Computed values

Task: estimate the PET-MAD-S 1.6 (machine-learned potential) result for platinum dialuminide (Fm-3m) (lattice fixed to that of PtIn2).
Answer: lowest zone-center optical phonon frequency (negative if imaginary) 127.4 cm-1

Q: What does PBEsol+D3(BJ) give for wurtzite indium monoarsenide?
A: The lowest zone-center optical phonon frequency (negative if imaginary) is 36.71 cm-1.

Task: estimate the GGA-PBE result for hexagonal close-packed elemental lithium (remark: doubtful).
Answer: lowest zone-center optical phonon frequency (negative if imaginary) 125.9 cm-1

Q: What does PET-OMat-S (machine-learned potential) give for HfSiCSn (P3m1) (remark: doubtful: the cell's symmetry or starting geometry may have kept it from a lower structure)?
A: The lowest zone-center optical phonon frequency (negative if imaginary) is 61.74 cm-1.

Task: estimate the GGA-PBE result for stishovite (silicon(IV) oxide) (P4_2/mnm) (at 9 GPa).
Answer: lowest zone-center optical phonon frequency (negative if imaginary) 212.0 cm-1 and relative permittivity ε_r (electronic contribution, averaged over directions) 3.425
Experimentally, SiO2 (amorphous) at ambient pressure has an electronic permittivity of 2.13.

Task: estimate the SevenNet-l3i5 (machine-learned potential) result for ordered Mg0.125Zn0.875Te (Pm).
Answer: lowest zone-center optical phonon frequency (negative if imaginary) 31.77 cm-1

Q: What does MACE-MPA-0 (machine-learned potential) give for strontium titanium trioxide (P4mm) (ε_biax = +1.6% in the (001) plane) (remark: doubtful: the cell's symmetry or starting geometry may have kept it from a lower structure)?
A: The lowest zone-center optical phonon frequency (negative if imaginary) is -188.5 cm-1.

Q: What does SevenNet-l3i5 (machine-learned potential) give for Cr2PI (Pmn2_1) (remark: doubtful)?
A: The lowest zone-center optical phonon frequency (negative if imaginary) is 87.22 cm-1.

Q: What does MACE-MPA-0 (machine-learned potential) give for ordered HgS0.5Te0.5 (P3m1)?
A: The lowest zone-center optical phonon frequency (negative if imaginary) is 25.95 cm-1.

Q: What does GGA-PBEsol give for wurtzite aluminum monophosphide?
A: The lowest zone-center optical phonon frequency (negative if imaginary) is 97.84 cm-1, the relative permittivity ε_r (electronic contribution, averaged over directions) is 8.409, the long-wavelength index of refraction (isotropic average) is 2.900 and the refractive index difference n_e − n_o is 0.064.
In the lab, AlP (F-43m) shows an electronic permittivity of 7.54. In the lab, AlP (zincblende, F-43m) shows a refractive index of 3 (300 K).

Q: What does SevenNet-l3i5+D3(BJ) (machine-learned potential) give for In2NP (Pmc21) (+2% uniaxial strain along [100], other dimensions held)?
A: The lowest zone-center optical phonon frequency (negative if imaginary) is 60.29 cm-1.

Task: estimate the PBE+D3(BJ) result for ordered AlAs0.4Sb0.6 (I-4m2) ((001) biaxial strain, ε_∥ = +1.5%, ε_⊥ = 0).
Answer: lowest zone-center optical phonon frequency (negative if imaginary) 55.78 cm-1

Task: estimate the GGA-PBE result for Ga5AlN6 (P3m1) (ε_biax = -3.6% in the (10-10) plane).
Answer: lowest zone-center optical phonon frequency (negative if imaginary) 75.26 cm-1, relative permittivity ε_r (electronic contribution, averaged over directions) 5.526 and long-wavelength index of refraction (isotropic average) 2.351

Task: estimate the MACE-MPA-0 (machine-learned potential) result for Al4HfTiC5 (R3m).
Answer: lowest zone-center optical phonon frequency (negative if imaginary) 92.04 cm-1

Q: What does PBE+D3(BJ) give for ordered AlSe0.5S0.5 (P-6m2) (at 1 GPa)?
A: The lowest zone-center optical phonon frequency (negative if imaginary) is 30.01 cm-1 and the relative permittivity ε_r (electronic contribution, averaged over directions) is 6.687.

Q: What does MACE-MPA-0 (machine-learned potential) give for TaZrSi2 (Pmc21)?
A: The lowest zone-center optical phonon frequency (negative if imaginary) is 85.60 cm-1.

Q: What does PET-OMAD-S (machine-learned potential) give for Ge3C (P-4m2)?
A: The lowest zone-center optical phonon frequency (negative if imaginary) is 117.7 cm-1.

Task: estimate the PET-MAD-S 1.6 (machine-learned potential) result for In3GaNSb3 (Pmm2).
Answer: lowest zone-center optical phonon frequency (negative if imaginary) -166.8 cm-1

Q: What does r²SCAN give for LiGaTe2 (R3m)?
A: The lowest zone-center optical phonon frequency (negative if imaginary) is 38.30 cm-1.

Q: What does PET-OMat-S (machine-learned potential) give for Hg3Se2Te (P-3m1)?
A: The lowest zone-center optical phonon frequency (negative if imaginary) is -72.04 cm-1.

Q: What does PET-OMAD-S (machine-learned potential) give for fluorite-type cobalt disilicide (Fm-3m) ((001) biaxial strain, ε_∥ = +1.5%, ε_⊥ = 0)?
A: The lowest zone-center optical phonon frequency (negative if imaginary) is 301.5 cm-1.

Q: What does PET-OMAD-S+D3(BJ) (machine-learned potential) give for CuPt-ordered InP0.5As0.5 (ε_biax = +3% in the (0001) plane)?
A: The lowest zone-center optical phonon frequency (negative if imaginary) is 44.98 cm-1.

Task: estimate the PET-OMat-S (machine-learned potential) result for TaSi4C5 (P3m1).
Answer: lowest zone-center optical phonon frequency (negative if imaginary) 80.04 cm-1

Q: What does optB86b-vdW give for In2GaPSb2 (I-4m2)?
A: The lowest zone-center optical phonon frequency (negative if imaginary) is 39.51 cm-1.

Task: estimate the r²SCAN result for H4NF (P63mc) (+1% biaxial strain in the (0001) plane, other dimensions held).
Answer: lowest zone-center optical phonon frequency (negative if imaginary) 61.57 cm-1, relative permittivity ε_r (electronic contribution, averaged over directions) 1.730, long-wavelength index of refraction (isotropic average) 1.315 and refractive index difference n_e − n_o 0.001
Experimentally, unstrained H4NF (solid, P63mc) has a refractive index of 1.315 (at 589 nm).

Task: estimate the GGA-PBEsol result for α-trisilicon tetranitride.
Answer: lowest zone-center optical phonon frequency (negative if imaginary) 190.9 cm-1 and relative permittivity ε_r (electronic contribution, averaged over directions) 4.330
Experimentally, Si3N4 (amorphous) has an electronic permittivity of 3.8.

Q: What does GGA-PBEsol give for LuGaO3 (P63/mmc)?
A: The lowest zone-center optical phonon frequency (negative if imaginary) is 73.51 cm-1.

Task: estimate the GGA-PBE result for a 2D sheet of tin(II) oxide (uniaxial ε = +1.2% along the shortest lattice translation).
Answer: lowest zone-center optical phonon frequency (negative if imaginary) 103.0 cm-1

Q: What does r²SCAN give for K3PS2Se2 (Fmm2)?
A: The lowest zone-center optical phonon frequency (negative if imaginary) is 61.56 cm-1.

Q: What does GGA-PBE give for InGaO3 (P63/mmc)?
A: The lowest zone-center optical phonon frequency (negative if imaginary) is 80.55 cm-1, the relative permittivity ε_r (electronic contribution, averaged over directions) is 4.653 and the long-wavelength index of refraction (isotropic average) is 2.157.

Task: estimate the PET-OMAD-S (machine-learned potential) result for ordered W0.75Mo0.25O3 (P4).
Answer: lowest zone-center optical phonon frequency (negative if imaginary) -129.3 cm-1

Task: estimate the PBE+D3(BJ) result for In2SeS (P-6m2).
Answer: lowest zone-center optical phonon frequency (negative if imaginary) 20.12 cm-1